Computed values

Ti2C (I4_1/amd)
functional: DFT-r2SCAN
V/N: 13.3 Å³/atom

Mg15BeSnSi15As24P8 (P1), (1-10) surface
functional: DFT-r2SCAN
remark: may be polar
surface energy γ: 0.77 J/m2

Lu2HfO5 (Pnma)
functional: DFT-r2SCAN
crystallographic density D_x: 9.58 g/cm^3
ΔE vs. competing phases: 63 meV per atom
energy of cohesion: 7.45 eV atom⁻¹

Zr5CoRhIn (P4/mmm)
functional: DFT-r2SCAN
V/N: 19.8 Å³/atom

Na3Cu9P4S16 (P-4m2)
functional: DFT-HSE06
magnetic moment per atom: 0.00 μB per atom

Ti11Pt3B12C4 (P-3m1)
functional: DFT-r2SCAN
bulk modulus B: 246 GPa

Ge2Si11 (Pnma)
functional: DFT-HSE06
theoretical direct band gap: 1.26 eV
theoretical E_g (with SOC): 1.25 eV
crystallographic density D_x: 2.80 g/cm^3
ΔE vs. competing phases: 24 meV per atom

Tl2S (R3m)
functional: vdW-DF-cx
V/N: 30.0 Å³/atom
lab value: Tl2S (R3): volume = 28.91 Å³/atom (diffraction)

In2Nb4N3 (P-6m2), neutral indium-site vacancy, In-rich growth conditions
functional: DFT-r2SCAN
E_f: 1.01 eV

KRu4Ga2As2 (I4/mmm)
functional: DFT-HSE06
theoretical bandgap energy: 0.00 eV

Cs3Zn2InBi3 (Pmmn)
functional: r2SCAN+rVV10
bulk modulus B: 20 GPa

ordered Zn2Be3Ge1.5Si3.5N10 (Pm)
functional: an optimally tuned hybrid (PBE-based, with a spin-orbit correction)
theoretical difference between the minimum direct gap and the fundamental gap with the optimally tuned hybrid functional: 0.00 eV

Ni(N2)(NO3)2 (Pc), (110) surface
functional: r2SCAN+U+rVV10
surface energy γ: 0.29 J/m2

GaTi4Se4S4 (F-43m)
functional: DFT-HSE06
theoretical direct band gap: 1.21 eV

LuPuO4 (R-3m)
functional: DFT-r2SCAN
maximum local magnetic moment: 2.84 μ_B
magnetisation μ_0M: 0.48 T
magnetic energy difference ΔE = E_other − E_FM (lowest-energy other order): 2 meV per magnetic atom

ε1-Cu3Ge (Pmmn), (010) surface
functional: DFT-r2SCAN
surface energy γ: 1.08 J/m2

H8Si9C4O15F6 (P1)
functional: DFT-r2SCAN
magnetic moment per atom: 0.00 μB per atom

α-PbO2-type GeO2 (Pbcn)
functional: DFT-r2SCAN
formation enthalpy: -1.77 eV atom⁻¹
lab value: GeO2 (phase not stated): formation enthalpy = -580 kJ/mol (298 K)

Mg5Zn2NiO8 (P4/mmm)
functional: r2SCAN+U
bulk modulus B: 178 GPa

Sr2SnO3 (P21/c)
functional: DFT-r2SCAN
crystallographic density D_x: 5.30 g/cm^3
ΔE vs. competing phases: 79 meV per atom
energy of cohesion: 5.00 eV atom⁻¹

MgZnSnO4 (I-42d), (001) surface
functional: DFT-r2SCAN
ionization energy: 6.13 eV

RuReSiO8 (C222_1), u: 8.0, double counting: following, kelvin: 600
functional: r2SCAN+DMFT at 600 K with U = 8 eV
percentage of magnetic-ion-derived states at the poorer edge of the DMFT gap E_g, reported as 0 if E_g is zero or set by a wide band: 0.00 %

GeS (Pmmn)
functional: DFT-HSE06
theoretical bandgap energy: 1.11 eV
lab value: GeS (Pnma): band gap = 1.8 eV (300 K)

Ru2VGe (Fm-3m)
functional: DFT-PBEsol
formation enthalpy: -0.37 eV atom⁻¹